Relaxed structures from a DFT study of N on O's site in Ga2O3 (C2/m)

They can include metastable forms and reference structures, such as a clean host or a free molecule. Learned potentials proposed many of the starting structures, and made any amorphous part.

A periodic cell (Ga32NO47, charge +3), relaxed in r2SCAN with forces of up to 0.44 eV/Å left:
80
Lattice="7.5168 1.5199 -5.6385 -6.1282 7.5993 -0.0024 4.7396 7.5993 5.6432" pbc="T T T"
O 3.552 5.983 -5.314
Ga 5.314 3.119 -4.678
Ga 5.407 6.061 -4.583
O 1.519 7.685 -4.606
O 7.221 3.079 -4.365
Ga 8.264 4.53 -3.976
Ga 2.316 6.034 -3.958
O 4.959 7.607 -3.469
O 4.961 4.556 -3.443
O -0.766 9.054 -3.41
Ga 1.225 9.183 -3.364
O 2.669 3.082 -2.257
O 2.626 6.13 -2.183
O 8.712 7.588 -2.15
O 2.571 9.135 -2.169
O 2.579 12.135 -2.197
Ga 5.429 4.527 -1.67
Ga -0.604 6.123 -1.663
Ga 5.422 7.583 -1.668
Ga 5.428 10.635 -1.656
Ga 5.361 13.616 -1.651
O 0.389 7.665 -1.479
Ga -0.795 9.092 -1.483
O 0.306 10.574 -1.452
O 0.356 4.6 -1.376
O 6.4 6.058 -1.364
O 6.423 9.112 -1.439
O 6.437 12.159 -1.39
Ga 2.151 1.645 -1.162
Ga 8.287 6.048 -1.062
Ga 2.259 4.593 -1.048
Ga 2.284 7.624 -0.967
Ga 8.287 9.118 -1.035
Ga 2.253 10.659 -0.977
O 4.12 4.522 -0.336
O -1.964 6.159 -0.332
O 4.137 7.619 -0.329
O -2.169 8.986 -0.295
O 10.19 9.112 -0.316
O 4.131 10.678 -0.331
O 4.068 13.699 -0.326
O 2.051 3.01 0.318
O 2.085 6.079 0.349
O 8.097 7.624 0.403
O 2.078 9.157 0.374
O 8.183 10.618 0.362
O 2.037 12.18 0.357
Ga 3.943 6.09 1.05
Ga 3.784 15.174 0.954
Ga 3.952 9.16 1.056
Ga -2.224 10.643 1.082
Ga 3.96 12.192 1.06
Ga -1.985 7.589 1.174
O -0.141 7.598 1.328
O -0.296 10.605 1.332
O -0.232 4.559 1.393
O 5.842 9.15 1.392
O 5.887 12.237 1.382
O 5.807 6.075 1.455
Ga 6.822 10.679 1.631
Ga 0.676 12.146 1.63
Ga 0.803 6.05 1.703
Ga 6.767 7.605 1.721
Ga 0.785 9.148 1.701
O 3.545 4.569 2.223
O 3.534 7.629 2.182
O -2.562 9.087 2.195
O 3.568 10.699 2.195
O 3.656 13.749 2.205
O 1.176 12.154 3.407
O 1.236 9.112 3.465
O 1.126 15.208 3.524
Ga 3.909 7.74 3.95
Ga 4.057 10.721 3.952
O 5.028 9.183 4.183
O -1.262 13.748 4.305
Ga 0.837 10.627 4.577
Ga 1.008 13.591 4.587
O 2.746 10.664 5.259
N -0.605 14.339 5.541

A periodic cell (Ga32NO47, charge +2, atomic moments summing to 0.8 μB), relaxed in r2SCAN with forces of up to 0.28 eV/Å left:
80
Lattice="7.5168 1.5199 -5.6385 -6.1282 7.5993 -0.0024 4.7396 7.5993 5.6432" pbc="T T T"
O 3.414 6.05 -5.249
Ga 5.32 3.095 -4.651
Ga 5.324 6.086 -4.558
O 7.257 3.046 -4.372
O 1.124 7.596 -4.355
Ga 8.192 4.543 -3.915
Ga 2.085 6.109 -3.922
O 5.314 1.53 -3.393
O 4.959 4.56 -3.424
O 4.912 7.633 -3.443
Ga 1.211 9.125 -3.372
O 2.611 3.112 -2.177
O 2.576 6.145 -2.167
O 8.742 7.556 -2.195
O 2.553 12.117 -2.169
O 2.516 9.126 -2.124
Ga 5.393 7.592 -1.662
Ga 5.382 13.628 -1.653
Ga 5.417 4.551 -1.644
Ga -0.716 6.107 -1.648
Ga 5.411 10.599 -1.628
Ga -0.838 9.123 -1.509
O 0.282 7.644 -1.386
O 6.436 9.087 -1.371
O 0.282 10.602 -1.4
O 6.416 12.124 -1.379
O 0.285 4.588 -1.344
O 6.402 6.081 -1.341
Ga 8.32 6.045 -1.06
Ga 8.356 9.078 -1.07
Ga 2.026 1.817 -0.962
Ga 2.215 4.652 -1.029
Ga 2.22 7.62 -0.943
Ga 2.214 10.641 -0.948
O 4.099 4.554 -0.319
O -2.054 6.12 -0.295
O 4.117 7.604 -0.307
O 10.22 9.111 -0.332
O 4.102 10.629 -0.314
O 4.072 13.627 -0.344
O -2.119 9.092 -0.221
O 8.208 7.593 0.296
O 2.014 3.098 0.414
O 2.058 6.089 0.371
O 2.054 9.124 0.414
O 8.178 10.594 0.397
O 2.025 12.158 0.368
Ga 3.939 15.129 0.983
Ga 3.94 6.075 1.086
Ga -2.019 7.587 1.138
Ga 3.93 9.124 1.1
Ga -2.207 10.635 1.113
Ga 3.949 12.151 1.062
O -0.299 4.557 1.419
O -0.187 7.589 1.39
Ga 6.798 7.605 1.445
O 5.832 9.139 1.43
O -0.292 10.617 1.379
O 5.859 12.172 1.401
O 5.842 6.071 1.474
Ga 0.753 6.037 1.69
Ga 0.746 9.135 1.719
Ga 6.84 10.659 1.695
Ga 0.71 12.133 1.67
O 3.54 4.544 2.219
O 3.576 7.592 2.233
O -2.584 9.064 2.225
O 3.529 10.663 2.208
O 3.613 13.67 2.205
O 1.697 15.369 3.035
O 1.208 12.063 3.438
O 1.21 9.092 3.477
Ga 4.043 7.592 4.008
Ga 3.957 10.712 3.973
N 0.92 15.226 4.13
O 4.941 9.19 4.247
O -1.145 13.621 4.276
Ga 0.782 10.558 4.63
Ga 0.727 13.403 4.624
O 2.665 10.675 5.311

A periodic cell (Ga32NO47, charge +5), relaxed in r2SCAN with forces of up to 0.67 eV/Å left:
80
Lattice="7.5168 1.5199 -5.6385 -6.1282 7.5993 -0.0024 4.7396 7.5993 5.6432" pbc="T T T"
O 3.455 6.162 -5.382
Ga 5.239 3.097 -4.725
Ga 5.303 6.024 -4.65
O 1.06 7.606 -4.38
O 7.138 3.052 -4.345
Ga 2.139 6.164 -4.053
Ga 8.174 4.521 -4.005
O 4.864 4.555 -3.498
O 4.988 7.633 -3.544
N 3.575 9.692 -3.46
O 5.132 1.507 -3.393
Ga 0.981 9.107 -3.397
O 4.571 10.314 -3.065
O 2.731 9.341 -2.486
O 2.699 3.049 -2.22
O 2.579 6.191 -2.246
O 8.769 7.547 -2.194
O 2.529 12.106 -2.225
Ga 5.467 4.521 -1.777
Ga -0.578 6.092 -1.776
Ga 5.432 7.555 -1.711
O 0.391 7.718 -1.536
Ga -0.895 9.103 -1.511
O 6.473 9.07 -1.516
O 0.323 10.523 -1.517
O 6.448 12.14 -1.498
O 0.377 4.569 -1.415
O 6.424 6.045 -1.444
Ga 2.278 4.619 -1.156
Ga 5.593 10.6 -1.199
Ga 2.119 1.641 -1.125
Ga 8.318 6.058 -1.072
Ga 8.37 9.08 -1.091
Ga 2.218 7.49 -0.865
Ga 2.189 10.764 -0.897
O -2.004 6.086 -0.514
O 4.138 4.543 -0.445
O 4.104 7.653 -0.398
O 10.208 9.109 -0.354
O 4.075 13.609 -0.386
O 4.066 10.651 -0.256
O -2.154 8.956 -0.15
O 2.049 9.132 0.241
O 2.107 6.009 0.35
O 8.144 7.608 0.347
O 8.123 10.637 0.289
O 2.068 2.942 0.379
O 1.995 12.182 0.355
Ga -1.834 7.34 0.867
Ga -2.201 10.785 0.906
Ga 3.88 15.113 0.909
Ga 3.972 6.12 1.075
Ga 3.952 9.141 1.11
Ga 3.929 12.177 1.098
O -0.298 4.547 1.324
O -0.084 7.548 1.283
O 5.874 9.176 1.341
O -0.347 10.557 1.274
O 5.879 12.208 1.34
O 5.841 6.114 1.37
Ga 0.608 12.134 1.585
Ga 0.812 5.968 1.695
Ga 6.837 7.634 1.676
Ga 0.788 9.13 1.654
Ga 6.871 10.702 1.672
O 3.579 4.547 2.165
O 3.557 7.619 2.199
O 3.551 10.655 2.22
O 3.523 13.703 2.175
O 1.196 12.073 3.308
O 1.228 9.089 3.405
O 1.125 15.24 3.532
Ga 4.044 7.587 3.99
Ga 4.043 10.673 3.973
Ga -2.111 12.142 3.955
O -1.076 13.657 4.221
O 5.018 9.131 4.277
Ga 0.831 13.538 4.381
Ga 0.842 10.614 4.505
O 2.686 10.672 5.238

A periodic cell (Ga32NO47, charge +4, atomic moments summing to 0.8 μB), relaxed in r2SCAN with forces of up to 0.60 eV/Å left:
80
Lattice="7.5168 1.5199 -5.6385 -6.1282 7.5993 -0.0024 4.7396 7.5993 5.6432" pbc="T T T"
O 3.446 6.143 -5.371
Ga 5.242 3.093 -4.714
Ga 5.307 6.036 -4.637
O 7.113 3.045 -4.345
O 1.074 7.641 -4.327
Ga 8.182 4.49 -4.015
Ga 2.142 6.184 -4.019
N 3.468 9.882 -3.612
O 4.872 4.552 -3.487
O 4.984 7.581 -3.497
O 5.113 1.499 -3.39
Ga 1.003 9.144 -3.307
O 4.755 10.386 -3.267
O 2.817 9.382 -2.511
O 2.686 3.064 -2.25
O 2.578 6.163 -2.214
O 8.738 7.553 -2.203
O 2.542 12.131 -2.233
Ga 5.457 4.503 -1.759
Ga -0.615 6.113 -1.73
Ga 5.433 7.535 -1.691
O 0.345 10.495 -1.554
O 0.398 7.731 -1.543
Ga -0.917 9.096 -1.513
O 6.462 9.052 -1.458
O 6.438 12.125 -1.485
O 0.344 4.583 -1.409
O 6.422 6.021 -1.406
Ga 5.505 10.582 -1.446
Ga 2.129 1.649 -1.159
Ga 2.256 4.589 -1.109
Ga 8.322 6.06 -1.071
Ga 8.356 9.081 -1.087
Ga 2.233 7.476 -0.866
Ga 2.241 10.745 -0.945
O 4.143 4.521 -0.411
O -2.033 6.144 -0.444
O 4.113 7.619 -0.37
O 10.201 9.103 -0.364
O 4.084 13.627 -0.376
O 4.102 10.641 -0.297
O -2.187 8.981 -0.192
O 2.072 9.119 0.229
O 2.043 3.016 0.325
O 8.143 10.631 0.29
O 2.022 12.152 0.345
O 2.094 6.015 0.369
O 8.163 7.591 0.353
Ga 3.902 15.124 0.935
Ga -1.946 7.427 1.011
Ga -2.228 10.726 0.969
Ga 3.98 6.089 1.081
Ga 3.985 9.123 1.085
Ga 3.951 12.176 1.091
O -0.3 4.523 1.328
O -0.133 7.553 1.263
O -0.337 10.543 1.262
O 5.855 6.089 1.39
O 5.884 9.153 1.381
O 5.88 12.231 1.355
Ga 0.793 9.109 1.632
Ga 6.852 10.705 1.635
Ga 0.634 12.111 1.581
Ga 0.765 5.973 1.687
Ga 6.851 7.613 1.675
O 3.587 4.535 2.186
O 3.576 7.608 2.203
O 3.571 10.642 2.198
O 3.533 13.698 2.193
O 1.198 12.066 3.319
O 1.205 9.085 3.392
O 1.13 15.228 3.526
Ga 4.05 7.588 3.995
Ga 4.033 10.676 3.964
Ga -2.093 12.14 3.972
O -1.066 13.659 4.244
O 5.022 9.139 4.276
Ga 0.846 13.535 4.399
Ga 0.819 10.602 4.522
O 2.676 10.672 5.234
